Formula & Symmetry & Case & Theory & Remark & Result & observed \\
\hline
AuKRbAs & Ama2 & - & hybrid DFT (HSE06) & - & formation energy -0.54 eV/atom & - \\
PdNb5 & Cmmm & - & TM & - & volume 17.2 Å³/atom & - \\
TaAlO4 & C2/m & - & DFT-PBEsol & - & theoretical band gap 4.13 eV & - \\
Ni2CuAl & P4/mmm & - & PET-OMat-S (machine-learned potential) & - & formation energy -0.40 eV/atom & Ni2CuAl (alloy, Pm-3m): formation enthalpy -155.6 kJ/mol, or -0.4032 eV/atom (high-temperature direct reaction calorimetry) \\
InAuScLi & F-43m & - & DFT-PBEsol & - & volume 17.5 Å³/atom & - \\
ordered AlP0.5As0.5 & P-4m2 & -2.4% uniaxial strain along [001] & r2SCANh & - & theoretical band gap 2.02 eV & - \\
InGa3P3Sb & R3m & - & PET-OMAD-S (machine-learned potential) & without LO-TO splitting & highest zone-center phonon 353 cm-1 & - \\
A15 PtV3 & - & +2.4% biaxial strain in the (001) plane, other dimensions held & DFT (r2SCAN) & - & mean distance to the nearest neighbour 2.485 Å; shortest distance from V to its first shell of neighbours 2.392 Å; longest distance from V to its first shell of neighbours 2.992 Å & - \\
NiPtCoSi3 & R3m & - & hybrid DFT (HSE06) & - & theoretical band gap 0.00 eV & - \\
Ni4CoFeTa2 & Cmmm & - & DFT-PBEsol & - & volume 11.9 Å³/atom & - \\
Hg4SnPb3S4 & P3m1 & - & DFT (r2SCAN) & - & volume 28.4 Å³/atom & - \\
Ta2P3 & P-6m2 & - & optPBE-vdW & - & elastic constant C33 369.6 GPa; elastic constant C44 91.78 GPa; Poisson's ratio (Hill average) 0.269; longitudinal speed of sound in a polycrystal 5.284 km/s; transverse speed of sound in a polycrystal 2.969 km/s; elastic Debye temperature 380.2 K & - \\
NO2 & Im-3 & at 1 GPa & HSE06+D3 & - & theoretical smallest direct gap 4.554 eV & - \\
YBaSe2F & P4/mmm & - & DFT (r2SCAN) & - & theoretical band gap 1.99 eV & - \\
Ge3C & P-3m1 & - & DFT-PBEsol & - & elastic constant C33 229.3 GPa; elastic constant C44 45.57 GPa; Poisson's ratio (Hill average) 0.253; longitudinal speed of sound in a polycrystal 5.122 km/s; transverse speed of sound in a polycrystal 2.947 km/s; elastic Debye temperature 376.1 K & - \\
SnAg2MgTe4 & I-4 & - & DFT-PBEsol & - & volume 32.6 Å³/atom & - \\
SnRhMnTi & F-43m & - & DFT (LDA) & - & volume 14.1 Å³/atom & - \\
SnPt2Se6 & P-3m1 & at 8 GPa & r2SCAN+D3(BJ) & - & density of states within about 0.2 eV of the Fermi level 0.169 states/eV per atom & - \\
Cu2C & Fm-3m & - & PET-OMat-S (machine-learned potential) & without LO-TO splitting & highest zone-center phonon 334 cm-1 & - \\
In2Ga2BN5 & I-4m2 & - & DFT (r2SCAN) & - & lowest optical phonon at the zone centre (negative if imaginary) -338.8 cm⁻¹ & - \\
Cr2Ti3 & R-3m & - & DFT (r2SCAN) & - & lowest optical phonon at the zone centre (negative if imaginary) 158.8 cm⁻¹ & - \\
Hg3Se2Te & C2 & - & M11-L & doubtful & hole mass (harmonic mean over directions) 1.482 m_e & - \\
MgZnPb2As4 & I-4 & -1.2% uniaxial strain along [100] & DFT (r2SCAN) & - & lowest optical phonon at the zone centre (negative if imaginary) 48.32 cm⁻¹ & - \\
In3NAsSb & P3m1 & +0.5% uniaxial strain along [1-100] & HSE12 & - & density of states within about 0.2 eV of the Fermi level 0.133 states/eV per atom & - \\